Cd2SSe in No. 156 | DFT (PBE) (remark: doubtful) | mean electronic relative permittivity: 7.317 | long-wavelength refractive index (mean over directions): 2.705 [measured: Cd2SSe (alloy, P63mc): refractive index = 2.35 (film, transmission)]
BaAlGeH in No. 156, uniaxial [0001] strain of -2.25% | DFT (PBEsol) (remark: doubtful) | mean electronic relative permittivity: 15.90 | long-wavelength refractive index (mean over directions): 3.987
GaScN2 in P-4m2 | DFT-LDA | mean electronic relative permittivity: 6.585
CdZnS2 in R3m | DFT (PBEsol) (remark: doubtful: the k-mesh, or the interpolation on it, may be too coarse) | mean electronic relative permittivity: 6.302
CsGeCl3 in No. 160 | DFT (PBEsol) (remark: doubtful) | mean electronic relative permittivity: 5.625 | long-wavelength refractive index (mean over directions): 2.372
Mg2CdZnO4 in No. 6, +1.6% (001) biaxial strain, out-of-plane dimension fixed | DFT (PBEsol) (remark: doubtful) | mean electronic relative permittivity: 4.245 | long-wavelength refractive index (mean over directions): 2.060
GeSiO4 in C2221 | DFT (PBE) | mean electronic relative permittivity: 2.534 | long-wavelength refractive index (mean over directions): 1.592
zinc-blende ScN in F-43m, at 4.5 GPa | DFT (PBE) | mean electronic relative permittivity: 6.671 [measured: ScN (Fm-3m): electronic permittivity = 8.3 (film, spectroscopic ellipsometry)]